Within PBE, In3PAs2 in P3m1 (-1% uniaxial strain along [0001]) is found to have a ΔE vs. the undeformed cell of 0.802 meV per atom and a σ_uniaxial (tensile > 0) of -0.859 GPa.
Within PW91, LaScSi2O7 in C2 (remark: doubtful) is found to have a harmonic average of the effective mass of holes over crystal directions of 2.038 m₀.
Within PET-OMat-S (machine-learned potential), zincblende ZnS in F-43m ((001) in-plane biaxial strain of +1.5%) is found to have a mean atomic volume of 20.5 A^3/atom. As measured, unstrained ZnS (F-43m) has a volume of 19.09 Å³/atom (diffraction).
Within AM05, CoPdSi4 in R-3m (-2% uniaxial strain along [0001]) is found to have a mean atomic volume of 13.9 A^3/atom.
Within PBE+D3, CuAl in P4/mmm ((001) in-plane biaxial strain of +2.25%) is found to have a mean atomic volume of 13.1 A^3/atom. Experiment gives unstrained CuAl (C2/m) a volume of 14.03 Å³/atom (diffraction).
Within PBE, GaBNP in P3m1 is found to have a calculated energy band gap of 0.42 eV.
Within PBEsol, InSc5N6 in C2/m is found to have a mean atomic volume of 11.4 A^3/atom.
Within LDA, ordered In0.75Ga0.25Sb0.25P0.75 in R3m ((0001) in-plane biaxial strain of -1.5%) is found to have a perpendicular strain ε⊥ along the (0001) normal of 1.004 %.